Compound	Space group	System	Theory	Calculated band gap Eg [eV]	experimental value
monoclinic KAsF4	C2, no. 5	biaxially strained by +0.75% in the (001) plane	GW (G₀W₀@r²SCAN)	8.42	-
orthorhombic V5Pd	Cmmm, no. 65	-2.25% strain along the [001] axis, no transverse cell relaxation	HSE	0.00	-
trigonal GaAl2N3	P-3m1, no. 164	under 4 GPa pressure	HSE	4.44	GaAl2N3 (alloy, P63mc): band gap = 4.87 eV (film, optical transmittance and reflectance)
rhombohedral Ba2BiSbO6	R-3, no. 148	-	HISS	3.56	-
rhombohedral Sc3In2Al2N7	R-3m, no. 166	-	PBE0	2.47	-
rhombohedral Hf2TaTi3N6	R32, no. 155	-	r²SCAN	0.00	-
cubic MoSnO4	P2_13, no. 198	-	LDA	3.27	-
Cd4TeS3	P-43m	-	B3PW91	1.84	-